Computed values

BaGe [Cmcm], on the lattice of BaPb
functional: PBEsol
mean nearest-neighbor separation: 3.206 Å
average nearest-neighbor distance at the 2-coordinate Ge site: 2.846 Å

Co [Fm-3m, #225]
functional: PBE
electronic DOS in a window of about ±0.2 eV centered on the Fermi energy: 1.125 states/eV per atom
mean carrier speed at the Fermi energy: 3.800 10⁵ m/s
spin polarization ratio near the Fermi energy: -73.51 %
largest single-site spin moment (m_max): 1.670 μB
experiment: Co (cubic close-packed (fcc), nanocrystalline, Fm-3m): ordered moment = 1.8 μB (film, 21.6 nm, for Co, 300 K, SQUID magnetometry)

L12 MgAg3 [Pm-3m], +1.5% biaxial strain in the (001) plane
functional: MACE-MPA-0 (machine-learned potential)
volume per atom: 18.2 Å³ per atom
experiment: unstrained MgAg3 (Pm-3m): volume = 17.34 Å³/atom (diffraction)

PdSb4 [Ccce]
functional: PBEsol
remark: without LO-TO splitting
highest optical phonon frequency at Γ: 128 cm⁻¹

InGaAlSb3 [P3m1, #156], +2% [1-100] uniaxial strain
functional: PET-MAD-S 1.6+D3(BJ) (machine-learned potential)
volume per atom: 30.9 Å³ per atom

LaYO3 [P3m1, #156], +3% biaxial (0001) strain at constant perpendicular cell length
functional: PBEsol
mean nearest-neighbor separation: 2.333 Å
min. La–1NN distance: 2.381 Å
d_max from La to its first coordination shell: 2.622 Å

FeGa4 [Im-3m]
functional: PBE+rVV10L
remark: doubtful
highest phonon frequency at q = 0 for the cell used in the calculation: 329.9 cm⁻¹
ν_VRH: 0.271
aggregate compressional wave velocity VP: 5.080 km s⁻¹
transverse acoustic velocity vT in polycrystalline form: 2.846 km s⁻¹
elastic-constant Debye temperature TD: 367.4 K

ZrTa3Nb4N8 [P3m1, #156], +0.5% isotropic strain within the (0001) plane
functional: PET-MAD-S 1.6 (machine-learned potential)
volume per atom: 10.9 Å³ per atom

La2O3 [P6/mmm, #191]
functional: PBE
theoretical electronic band gap: 1.63 eV
experiment: La2O3 (P-3m1): band gap = 5.4 eV (single crystal, optical absorption edge)

Zr5TiN6 [C2/m], +4.5% uniaxial strain along [001], other dimensions held
functional: PET-OMat-S (machine-learned potential)
strain energy Es: 27.28 meV/atom
tension-positive uniaxial stress: 15.86 GPa

PbGeO2Te [I4mm, #107], at the lattice parameters of PbSnO2Te
functional: PBEsol
electronic DOS in a window of about ±0.2 eV centered on the Fermi energy: 0.545 states/eV per atom

HfSn2SiO8 [Cmm2, #35]
functional: MACE-MPA-0 (machine-learned potential)
ΔHf: -2.46 eV per atom